Calculated properties

| Formula | Symmetry | System | Theory | Cell volume per atom [A^3/atom] | observed |
|---|---|---|---|---|---|
| osbornite (TiN) | - | - | SCAN | 9.5 | volume 9.51 Å³/atom (diffraction) |
| ZrNiSi2 | Pmn21, no. 31 | biaxially strained by -1.5% in the (010) plane | MACE-MPA-0 (machine-learned potential) | 14.1 | - |
| SiO2 | C2/c, no. 15 | biaxially strained by +1.6% in the (010) plane | AM05 | 16.4 | unstrained SiO2 (C2/c): volume 17.22 Å³/atom (diffraction) |
| ordered W0.5Mo0.5S2 | C2/m, no. 12 | at 1.5 GPa | PBE+D3(BJ) | 16.9 | - |
| Ti4CN3 | C2/m | -2% biaxial strain in the (010) plane | MACE-MPA-0 (machine-learned potential) | 9.4 | - |
| lonsdaleite Ge | - | biaxially strained by +1.5% in the (0001) plane | SevenNet-l3i5 (machine-learned potential) | 24.3 | unstrained Ge (Fd-3m): volume 22.63 Å³/atom (298 K, diffraction) |
| Hf2SSe2Te | Cm, no. 8 | - | vdW-DF-C09 | 25.0 | - |
| TiNi2Sb | P63/mmc, no. 194 | - | SevenNet-0 (machine-learned potential) | 15.0 | - |
| YScInN3 | C2/m, no. 12 | C2/m site ordering, fraction of unlike pairs = 71% | DFT-PBEsol | 12.8 | - |
| ordered Al0.75Ga0.25Sb | P-43m, no. 215 | biaxially strained by +2% in the (001) plane | PET-OMAD-S (machine-learned potential) | 29.6 | - |
| CsLiTaNbO6 | R3m, no. 160 | - | DFT-PBEsol | 13.3 | - |
| Sn2BiTaO6 | R-3, no. 148 | - | DFT (LDA) | 14.0 | - |
| B2AsSb | R3m, no. 160 | +2% uniaxial strain parallel to [0001] | DFT-PBE | 16.6 | - |
| Ba2ZrHfO6 | P4/mmm | - | MACE-MPA-0 (machine-learned potential) | 15.1 | - |
| ZnSnN2 | R3m, no. 160 | - | PET-OMat-S+D3(BJ) (machine-learned potential) | 13.7 | - |
| ordered Ni2Ge0.5Si0.5 | P-6m2, no. 187 | - | DFT-PBEsol | 11.0 | - |